DFT results

Li4SiCS6 (C2) by optB88-vdW (remark: doubtful) → CBM effective mass 1.18 m_0
FeZr2 (I4/mcm), uniaxially strained by +1.5% along [100] by DFT (PBEsol) → N(E) within ~0.2 eV of EF 1.024 states/eV per atom, total energy per atom referenced to zero strain 0.930 meV atom⁻¹, tension-positive uniaxial stress 1.018 GPa
Ag5Ti3 (P4/mmm), at the lattice parameters of Ti3Pd5 by DFT (PBEsol) → nearest-neighbor distance averaged over all atoms 2.699 angstrom, mean first-shell distance ⟨R⟩ for the Ag site 2.801 angstrom
ErVC2 (R-3m), on the lattice of ErNbC2 by DFT (PBEsol) → density of states at the Fermi level 1.954 states/eV per atom, average vF 0.957 10⁵ m/s, near-EF spin polarization -85.69 %, highest spin moment of any atom 2.691 Bohr magnetons
alpha-Si3N4 by HSE06@PBE → calculated band gap 6.14 eV [experiment: optical gap = 5.6 eV (powder, diffuse reflectance edge)]
NbLiS3 (R3c) by DFT (PBE) → crystallographic density Dx 3.319 g/cc, nearest-neighbor distance averaged over all atoms 2.362 angstrom, cell length a 6.319 angstrom, lattice parameter c 17.02 angstrom, mean distance between the sulfur site and the 4 closest atoms 2.539 angstrom
NiVSi (F-43m) by DFT (PBEsol) → lowest Γ-point phonon frequency excluding acoustic modes (imaginary reported as negative) 281.9 cm-1
Pb6OS5 (C2/m) by SevenNet-0 (machine-learned potential) → lowest Γ-point phonon frequency excluding acoustic modes (imaginary reported as negative) -108.0 cm-1
Zr3HfO8 (P-4m2), (001)-plane biaxial strain: +1.5% by PET-OMat-S (machine-learned potential) → mean atomic volume 11.8 A^3/atom
FeBiCl (Pmn21) by DFT (PBEsol) → formation energy per atom -0.08 eV atom⁻¹
AgCuAl (C2/m) by DFT (PBEsol) (remark: without LO-TO splitting) → highest phonon wavenumber at q = 0 (without LO–TO splitting) 286 cm-1
Ta4Nb2C3N3 (P-62m) by DFT (PBE) (remark: doubtful: it includes the strain energy of another functional's geometry) → formation energy per atom -0.84 eV atom⁻¹
Co5CuS8 (F-43m) by vdW-DF-C09 → N(E) within ~0.4 eV of EF 0.588 states/eV per atom
Ni2SbBr (P-4m2) by HSE06 hybrid DFT → calculated direct gap Eg,dir 1.143 eV
Cd4Pt3 (C2/m) by PET-OMat-S (machine-learned potential) → mean atomic volume 21.0 A^3/atom
B2 RuTi (Pm-3m) by rSCAN → N(E) within ~0.2 eV of EF 0.231 states/eV per atom, average vF 7.430 10⁵ m/s